S₅SeSn₃ (P31m, No. 157), +0.75% biaxial strain in the (0001) plane | r²SCAN+D3(BJ) (remark: without LO-TO splitting) | top zone-centre optical mode 330 cm-1
Al₂In₃NP₄ (Imm2, No. 44) | HSE06 | computed bandgap energy 1.41 eV
AgNiSb₂ (P3̄m1, No. 164) | HISS | DOS near E_F (about ±0.2 eV) 0.253 states/eV per atom | mean carrier speed at the Fermi energy 9.707 10⁵ m/s
As₂Ga₇P₃Sb₂ (R3m, No. 160) | r2SCAN | a-axis lattice constant 4.037 Å | c 69.35 Å | density ρ 4.958 g/cm^3 | mean nearest-neighbour (NN) spacing 2.433 Å
CrHf₂In (P4/mmm, No. 123) | HSE06 | DOS near E_F (about ±0.2 eV) 0.368 states/eV per atom | mean carrier speed at the Fermi energy 4.570 10⁵ m/s | isotropic shear modulus μ (Hill approximation) 44.10 GPa | VRH-averaged elastic modulus E 118.4 GPa | elastic stiffness constant C11 225.8 GPa | elastic stiffness constant C12 73.97 GPa
AlGa₂N₄Sc (P4̄2m, No. 111) | PBEsol (remark: without LO-TO splitting) | top zone-centre optical mode 692 cm-1
Hg₄PbS₅ (Imm2, No. 44) | PBEsol | computed bandgap energy 0.73 eV
AuS₂Sc (R3̄m, No. 166) | AM05 | enthalpy of formation -1.13 eV atom⁻¹
hexagonal C40 Si₂Ti | r2SCAN | average volume per atom 14.0 Å^3/atom [experiment: Si2Ti (Fddd): volume 14.14 Å³/atom (diffraction)]
BaSnO3 (Cmcm) | PBEsol | mean clamped-ion dielectric constant 4.729 | mean long-wavelength refractive index 2.175 [experiment: BaSnO3 (cubic perovskite, Pm-3m): electronic permittivity 3.3 (single crystal), refractive index 2.2 (single crystal, at 400 nm)]
IrLiS₂ (R3̄m, No. 166) | SOGGA | computed minimum direct energy gap 1.073 eV
CrGe₄ (Im3̄m, No. 229) | GAM (remark: without LO-TO splitting) | top zone-centre optical mode 310 cm-1
Li₃Se₂Te₂V (Cmm2, No. 35) | HSE06 (remark: without LO-TO splitting) | top zone-centre optical mode 424 cm-1
Al₂N₄ScY (C2/m, No. 12), -1.2% biaxial strain in the (010) plane | HSE12s | computed bandgap energy 1.96 eV
ordered Mg₀.₂₅Hg₀.₇₅O (P4̄m2, No. 115) | PET-OMAD-S (machine-learned potential) (remark: without LO-TO splitting) | top zone-centre optical mode 529 cm-1
Au₂Ge₂TiY (P3m1, No. 156) | MACE-MPA-0 (machine-learned potential) (remark: without LO-TO splitting) | top zone-centre optical mode 207 cm-1
PtSe2 (Fd-3m) | PET-OMAD-S (machine-learned potential) | average volume per atom 23.2 Å^3/atom [experiment: PtSe2 (P-3m1): volume 20.18 Å³/atom (diffraction)]
Mg₂Se₃TeZn₂ (Pm, No. 6) | PBEsol | average volume per atom 25.7 Å^3/atom
TiZn2Ge (P4/mmm), on the lattice of HfZn2Ge | SCAN+rVV10 | DOS near E_F (about ±0.2 eV) 0.341 states/eV per atom | mean carrier speed at the Fermi energy 6.120 10⁵ m/s
hexagonal Sb2Te (P-3m1), +0.8% uniaxial strain along [1-100] | r²SCAN+D3(BJ) (remark: without LO-TO splitting) | top zone-centre optical mode 175 cm-1 [experiment: Sb2Te (P-3m1): highest zone-centre phonon 162 cm⁻¹ (film, Raman at room temperature)]
BaPbGa2Al2Se8 (P422) | rVV10 (remark: doubtful: it includes the strain energy of another functional's geometry) | ΔE_mix vs. P4/nbm PbGaAlSe₄ and P4/nbm BaGaAlSe₄ 2.226 meV/atom
Cu₅NiPt₂ (I4/mmm, No. 139), +1% biaxial strain in the (100) plane | HSE06 | energy relative to the unstrained structure 2.065 meV/atom | mean in-plane stress σ_∥ (positive = tensile) 2.638 GPa
Cu2AuIn (P4/mmm) | rev-vdW-DF2 | DOS near E_F (about ±0.2 eV) 0.271 states/eV per atom | mean carrier speed at the Fermi energy 11.53 10⁵ m/s
PbSr₃Te₄ (P4/mmm, No. 123) | PBEsol | average volume per atom 35.5 Å^3/atom
B₄Fe₆MnPd (Amm2, No. 38) | r2SCAN | average distance from Pd to its 15 nearest neighbors 2.578 Å
Nb₃ScZr₂ (P6̄2m, No. 189) | r²SCAN+SOC | average volume per atom 20.7 Å^3/atom
ordered Ba₀.₅Ca₁.₅Zn (P4mm, No. 99) | PET-OMat-S (machine-learned potential) (remark: without LO-TO splitting) | top zone-centre optical mode 163 cm-1
RuW (P1̄, No. 2) | HSE12s | DOS near E_F (about ±0.4 eV) 0.573 states/eV per atom
InRhTi₄ (P4/mmm, No. 123) | MACE-MPA-0 (machine-learned potential) | isotropic shear modulus μ (Hill approximation) 48.53 GPa | VRH-averaged elastic modulus E 129.0 GPa | elastic stiffness constant C11 212.1 GPa | elastic stiffness constant C12 90.82 GPa | elastic stiffness constant C13 111.0 GPa | elastic stiffness constant C33 124.4 GPa
naquite (FeSi) | PET-OMAD-S (machine-learned potential) | bulk modulus 214 GPa [experiment: bulk modulus 176 GPa (B20, single crystal, single-crystal X-ray diffraction)]
Ag₂PdY₃ (P4/mmm, No. 123) | PET-OMat-S (machine-learned potential) | average volume per atom 23.3 Å^3/atom
ordered Zr₀.₅Hf₀.₅N (P6̄m2, No. 187) | LDA (remark: without LO-TO splitting) | top zone-centre optical mode 676 cm-1